{"compound": "tetragonal Ti5Te4", "space_group": "No. 87", "method": "r²SCAN+rVV10", "volume [Å³ per atom]": 21.8, "experiment": "volume 21.65 Å³/atom (diffraction)"}